Computed values

## hexagonal ZrSiO₄ [P6₃mc, No. 186]
DFT-HSE06 results
computed band gap: 6.40 eV
measured: ZrSiO4 (I41/amd): band gap = 7.1 eV (estimate from synchrotron-excited luminescence spectra)

## tetragonal CuAlSnS₄ [I-4, No. 82]
TASK results
average electron effective mass: 0.51 m₀

## rhombohedral GeSbSe₃ [R-3, No. 148]
rVV10 results
lowest Γ-point phonon frequency excluding acoustic modes (imaginary reported as negative): 34.52 cm⁻¹

## tetragonal Li₂ZnBr₄ [I-4, No. 82]
LAK results
remark: doubtful
harmonic average of the effective mass of holes over crystal directions: 1.214 m₀

## trigonal Ti₃V₃C₂N₄ [P3m1, No. 156]
MACE-MPA-0 (machine-learned potential) results
lowest Γ-point phonon frequency excluding acoustic modes (imaginary reported as negative): 96.45 cm⁻¹

## TaW5 [Cmmm], -3.6% uniaxial strain along [001], other dimensions held
DFT-r2SCAN results
remark: without LO-TO splitting
top zone-centre optical mode: 246 cm⁻¹

## orthorhombic Sr₂HfO₄ [Pbam, No. 55], +1.5% (001) biaxial strain
DFT-PBEsol results
computed E_g^dir: 3.412 eV

## tetragonal K₅NaO₂Po [P4/mmm, No. 123]
DFT-PBEsol results
c33: 29.33 GPa
c44: 6.09 GPa
ν (Hill average): 0.316
polycrystalline longitudinal elastic wave velocity v_l: 3.393 km/s
transverse acoustic velocity v_T in polycrystalline form: 1.762 km/s
θ_D from the mean sound velocity: 186.1 K

## tetragonal SrAgSeCl [P4/nmm, No. 129], in the SrAgTeCl lattice
DFT-r2SCAN results
computed E_g^dir: 1.299 eV

## tetragonal BaCu₂Si₂N [I4/mmm, No. 139]
vdW-DF3-opt2 results
near-Fermi-level density of states (DOS, window half-width ≈ 0.2 eV): 0.309 states/eV per atom
arithmetic mean of the Voigt and Reuss shear moduli: 47.63 GPa
Young's modulus (Voigt–Reuss–Hill average): 123.4 GPa
c11: 157.1 GPa
c12: 55.15 GPa
c13: 68.55 GPa

## orthorhombic ordered In₀.₅Al₀.₅N [Pmm2, No. 25]
DFT-r2SCAN results
remark: without LO-TO splitting
top zone-centre optical mode: 759 cm⁻¹

## monoclinic InGeI₂Br [Cm, No. 8]
DFT-r2SCAN results
average distance between each Ge atom and its closest neighbour: 2.647 Å

## tetragonal RuPt₂Au [P4/mmm, No. 123]
DFT-r2SCAN results
electron-phonon resistivity at 300 K: 15.7 micro-ohm cm

## calcium ferrite-type CaAl₂O₄ [Pnma, No. 62]
HSE06+BSE results
refractive index n at 589 nm with electron-hole interaction: 1.867
measured: CaAl2O4 (P21/c): refractive index = 1.643 (at 589 nm)

## Al6PAs4Sb [Pmm2]
DFT-PBEsol results
remark: doubtful: two programs disagree under PBEsol
harmonic average of the effective mass of holes over crystal directions: 0.461 m₀

## tetragonal RbLiCdS₂ [I-4m2, No. 119]
DFT-r2SCAN results
mean atomic volume: 24.4 A^3/atom

## rhombohedral YAuSe₂ [R-3m, No. 166]
DFT-PBEsol results
mean atomic volume: 29.5 A^3/atom

## SbTe2 [C2/m]
PET-OMat-S (machine-learned potential) results
remark: without LO-TO splitting
top zone-centre optical mode: 167 cm⁻¹

## orthorhombic CaMg₃O₄ [Cmmm, No. 65]
AFQMC results
cohesive energy E_c: 5.187 eV atom⁻¹

## tetragonal ordered AlW₀.₅Mo₀.₅ [P4mm, No. 99]
DFT-HSE06 results
mean atomic volume: 15.2 A^3/atom

## K2TeBr4I2 [I4/m]
DFT (LDA) results
E_form: -1.26 eV atom⁻¹

## Ta5NbCd3Ag [Amm2]
DFT (LDA) results
computed band gap: 0.00 eV

## trigonal MnTaGaC [P-3m1, No. 164]
DFT-PBEsol results
near-Fermi-level density of states (DOS, window half-width ≈ 0.2 eV): 0.394 states/eV per atom
spin polarization near the Fermi level: -18.89 %
arithmetic mean of the Voigt and Reuss shear moduli: 113.9 GPa
Young's modulus (Voigt–Reuss–Hill average): 285.2 GPa
c11: 347.7 GPa
c12: 122.3 GPa

## monoclinic Zr₂CoNi [P2₁/m, No. 11]
PET-OMAD-S (machine-learned potential) results
lowest Γ-point phonon frequency excluding acoustic modes (imaginary reported as negative): 106.2 cm⁻¹

## tetragonal ordered In₀.₂Al₀.₈P [I-4m2, No. 119]
DFT-r2SCAN results
harmonic average of the effective mass of holes over crystal directions: 0.361 m₀

## monoclinic ordered Sn₀.₃₇₅Ge₀.₆₂₅ [Cm, No. 8]
DFT-r2SCAN results
mean atomic volume: 27.3 A^3/atom

## monoclinic BiSbSTeSe [Cm, No. 8], +2% (100) biaxial strain
DFT (LDA) results
remark: doubtful: the k-points may have missed a band edge, or a crossing of bands
computed band gap: 0.36 eV

## MoNi [Pmma]
MACE-MPA-0 (machine-learned potential) results
lowest Γ-point phonon frequency excluding acoustic modes (imaginary reported as negative): 51.28 cm⁻¹

## černýite (Cu₂CdSnS₄)
DFT-PBEsol results
mean atomic volume: 20.7 A^3/atom

## TiZr2MoN4 [P3m1]
HSEsol results
computed band gap: 0.00 eV

## cubic MgLiCuZn [F-43m, No. 216]
DFT-r2SCAN results
lowest Γ-point phonon frequency excluding acoustic modes (imaginary reported as negative): 95.82 cm⁻¹

## tetragonal Mg₅PdAl [P4/mmm, No. 123], in the Mg₅PdIn lattice
PBEsol+SOC results
computed band gap: 0.00 eV